Calculated properties

Task: estimate the PBEsol result for Ba2TiPbO6 [Amm2].
Answer: unit-cell edge length a 8.127 Å, b-axis length 5.920 Å, lattice parameter c 5.985 Å, D_calc 7.217 g cm⁻³, mean NN distance 2.121 Å and shortest bond length from Ti to its first coordination sphere 1.836 Å

Q: What does PBE give for CaCu5-type LaCo5 (-0.75% isotropic strain within the (0001) plane)?
A: The cell volume per atom is 14 Å³ per atom.
Measurements on unstrained LaCo5 (P6/mmm) find a volume of 14.96 Å³/atom (diffraction).

Task: estimate the MACE-MPA-0 (machine-learned potential) result for tetragonal chromium monoboride.
Answer: cell volume per atom 8 Å³ per atom
In experiments on CrB (Cmcm), the volume is 8.50 Å³/atom (diffraction).

Task: estimate the revPBE result for YSc2InN4 [P4mm].
Answer: E_form -1.1 eV atom⁻¹